Calculated properties

| formula | space group | system | functional | volume [Å³/atom] | measured |
|---|---|---|---|---|---|
| Au₂Cs₂Se₃S | Amm2, No. 38 | - | DFT-PBEsol | 31 | - |
| InRbS₂ | I-4m2, No. 119 | - | PET-OMAD-S (machine-learned potential) | 27 | InRbS2 (C2/c): volume = 29.33 Å³/atom (diffraction) |
| Ir5Cd | P4/mmm | - | DFT-PBEsol | 15 | - |
| PbNa₂GeSe₄ | Cm, No. 8 | biaxially strained by +1.5% in the (010) plane | DFT-HSE06 | 26 | - |
| half-Heusler AlLiSi | - | - | DFT (LDA) | 17 | volume = 17.38 Å³/atom (diffraction) |
| TiSnS2Se2 | P-3m1 | at 6 GPa | r2SCAN+D3(BJ)+SOC | 20 | - |
| In₇N₂P₄As | R3m, No. 160 | - | r2SCAN+D4 | 23 | - |
| Cu₂GeSTe₂ | Imm2, No. 44 | ε_[001] = +1.5%, uniaxial | DFT-r2SCAN | 24 | - |